Computed values

- FeAgO4 (I-4), +1.6% biaxial strain in the (100) plane: DFT-PBEsol magnetic moment 0.17 Bohr magnetons per atom
- In2Fe2SbTe3 (Imm2): DFT-HSE06 magnetic moment 0.91 Bohr magnetons per atom
- Ag2Cr3NbS8 (#166), spins parallel: DFT (LDA) magnetic moment 0.59 Bohr magnetons per atom
- Sc3FeO6 (#36): DFT-r2SCAN (remark: not the ground state) magnetic moment 0.50 Bohr magnetons per atom
- FeRh5Ni2 (#139): DFT-PBEsol magnetic moment 0.39 Bohr magnetons per atom
- CoCu11 (#12): DFT-HSE06 magnetic moment 0.17 Bohr magnetons per atom
- BaLa2FeO6 (R-3): DFT (LDA) magnetic moment 0.20 Bohr magnetons per atom
- Ru2FeAl (#225): HISS (remark: not the ground state) magnetic moment 1.11 Bohr magnetons per atom
- RuCo2Ni (#8), +4.5% biaxial strain in the (010) plane: OFR2 magnetic moment 1.09 Bohr magnetons per atom
- Y4Rh2Co2BC (#139), -1% uniaxial strain along [001]: DFT-r2SCAN magnetic moment 0.21 Bohr magnetons per atom
- Ni2Co3Ru5 (#38), Amm2 order with 50% unlike pairs: DFT-PBEsol magnetic moment 0.18 Bohr magnetons per atom
- Fe5Al3 (#65): BEEF-vdW magnetic moment 0.96 Bohr magnetons per atom
- Fe5Ni6Al (#71): BLYP magnetic moment 1.26 Bohr magnetons per atom
- CoPd4Zn (#123), at 12 GPa: DFT (LDA) magnetic moment 0.44 Bohr magnetons per atom
- CaMn3SiGe3O12 (#148), on the lattice of CaCu3SiGe3O12: DFT-PBEsol magnetic moment 0.75 Bohr magnetons per atom
- RbCuScF6 (P312): MS-B86bl magnetic moment 0.11 Bohr magnetons per atom
- CoMnVS4 (Cm), spins parallel: MS-PBEl magnetic moment 0.12 Bohr magnetons per atom
- Ir12Co2Ni (#87): PBEsol+SOC magnetic moment 0.21 Bohr magnetons per atom
- RuFe2ZnC (#123), +3.6% uniaxial strain along [001]: mBEEF magnetic moment 0.83 Bohr magnetons per atom
- Zr2Co3NiSi4 (#115): DFT-PBEsol magnetic moment 0.06 Bohr magnetons per atom
- CmPd3 (Pm-3m), +3% uniaxial strain along [110]: DFT-r2SCAN magnetic moment 0.00 Bohr magnetons per atom
- TiMnPd6 (#123): DFT-PBEsol magnetic moment 0.53 Bohr magnetons per atom
- Ni3In (#194), at 16 GPa: r2SCAN+rVV10 magnetic moment 0.20 Bohr magnetons per atom
- TiAu2Ga (#123): DFT-PBEsol magnetic moment 0.19 Bohr magnetons per atom
- Fe (Fm-3m), +3.6% shear strain between [001] and [110]: DFT-r2SCAN magnetic moment 2.54 Bohr magnetons per atom [experiment: unstrained Fe (bcc α): saturation moment per atom = 2.2 μB]
- LaCeCu2Si2 (#164): DFT-HSE06 magnetic moment 0.17 Bohr magnetons per atom
- Mn2Pt3Ni2 (#160): DFT-PBEsol magnetic moment 1.25 Bohr magnetons per atom
- MoZrTi2O8 (#89), at 3 GPa: DFT-PBEsol magnetic moment 0.17 Bohr magnetons per atom
- Heusler Co2FeSi, +5.4% shear strain between [001] and [110]: DFT-PBEsol magnetic moment 1.29 Bohr magnetons per atom [experiment: unstrained Co2FeSi (Heusler L2_1, Fm-3m): saturation moment per atom = 1.5 μB (low temperature magnetometry)]
- Sn2MnSe3S3 (#8), +1% biaxial strain in the (001) plane: HISS magnetic moment 0.33 Bohr magnetons per atom
- FeCo4Pd8 (#12), at 8 GPa: DFT-HSE06 magnetic moment 1.12 Bohr magnetons per atom
- NiCu (#221): DFT-r2SCAN magnetic moment 0.12 Bohr magnetons per atom